Computed values

| formula | space group | system | experiment | functional | remark | result |
|---|---|---|---|---|---|---|
| monoclinic Ga6P3Sb2As(100) surface | #5 | slab thickness = 12.3 Å | - | DFT (PBE) | - | electron affinity 4.03 eV |
| orthorhombic ordered TaW0.5Mo0.5S4 | #25 | neutral S vacancy (V_{S}) (next to 1 Mo and 2 Ta), supercell of 24 atoms | - | optB88-vdW | - | density of states within about 0.4 eV of the Fermi level 0.409 states/eV per atom |
| tetragonal ordered AlP0.2As0.8 | #82 | neutral Al vacancy (V_{Al}) (next to 4 As), vs. pure elements, 30 atoms/cell | - | r2SCAN meta-GGA | doubtful: it includes the strain energy of another functional's geometry | defect formation energy 4.80 eV |
| GaLuO3 | R3c | - | - | DFT (PBE) | - | mean electron mass 0.35 m_e |
| In2O3 | Pbcn | - | a = 7.929, b = 5.482, c = 5.59 Å (powder, on the paper's own axes); In2O3 (phase not stated): density = 7.179 g/cm³ (cubic) | DFT (PBEsol) | - | lattice constant a 7.977 Å; lattice constant b 5.528 Å; lattice constant c 5.615 Å; density 7.448 g/cm³; mean distance to the nearest neighbour 2.146 Å; mean distance from In to its 6 nearest neighbours 2.199 Å |
| orthorhombic WNbO4 | #65 | - | - | r2SCAN meta-GGA | - | density of states within about 0.4 eV of the Fermi level 0.440 states/eV per atom |
| orthorhombic ordered Ge0.5Si0.5O2 | #47 | - | - | PBE+D3 | - | energy of formation -2.07 eV/atom |
| rhombohedral Sb2Te3 | #166 | 2D slab, 3 ML | bulk Sb2Te3 (R-3m): band gap = 0.3 eV (300 K) | PBE+D3(BJ) | - | calculated band gap 0.27 eV |